DFT results

We ran PET-OMat-S (machine-learned potential) on ZrTi3O8 (C222) (+1.5% uniaxial strain along [001]) and found that its volume is 12 Å³/atom.
We ran DFT-PBE on hafnium zirconium carbide (Hf4ZrC5) (#166) (-2% (0001) biaxial strain) and found that its volume is 12 Å³/atom.
When In2AlSbAs2 (#44) is calculated with WC, the volume is 29 Å³/atom.
When Sn2GeSiO8 (#44) (-2.4% (001) biaxial strain) is calculated with rigid-ion Morse (force field), the volume is 10 Å³/atom.
When Ba5Mn2SbO10 (#139) is calculated with PBE+U, the volume is 17 Å³/atom.
When Ag2CuHgAs2S6 (P1) is calculated with DFT-PBEsol, the volume is 20 Å³/atom.
We ran PBE+U on manganese gallium aluminum oxide (MnGaAlO4) (#74) and found that its volume is 11 Å³/atom.
When Na2AlBC2 (P-6m2) (at 4 GPa) is calculated with RPBE, the volume is 12 Å³/atom.
When SnSiO4 (#47) (under 10 GPa) is calculated with DFT-PBEsol, the volume is 10 Å³/atom.
We ran optB88-vdW on copper tin germanide (Cu6SnGe) (#25) and found that its volume is 14 Å³/atom.
We ran DFT-PBEsol on intermetallic AgIn2Sn2 (#107) (-2.25% (001) biaxial strain) and found that its volume is 24 Å³/atom.
We ran DFT-PBE on strontium titanium niobium oxide (Sr2TiNbO6) (#123) (-2% (001) biaxial strain) and found that its volume is 12 Å³/atom.
We ran vdW-DF on AlB5Sb6 (#38) (remark: doubtful: it relaxed to a cell whose proportions differ from the given one's by over 8%) and found that its volume is 27 Å³/atom.
We ran PET-OMat-S (machine-learned potential) on tantalum oxide (Ta2O5) (#25) (-1.2% strain applied along the [010] axis) and found that its volume is 13 Å³/atom. Measurements on unstrained Ta2O5 (Pmmm) find a volume of 12.73 Å³/atom (diffraction).
When wurtzite GaAs (P63mc) (-2.4% biaxial strain in the (0001) plane) is calculated with DFT (LDA), the volume is 21 Å³/atom. Experimentally, unstrained GaAs (F-43m) has a volume of 22.59 Å³/atom (diffraction).
We ran DFT-PBEsol on gadolinium gold gallium phosphide (Gd2Au2GaP) (#187) and found that its volume is 21 Å³/atom.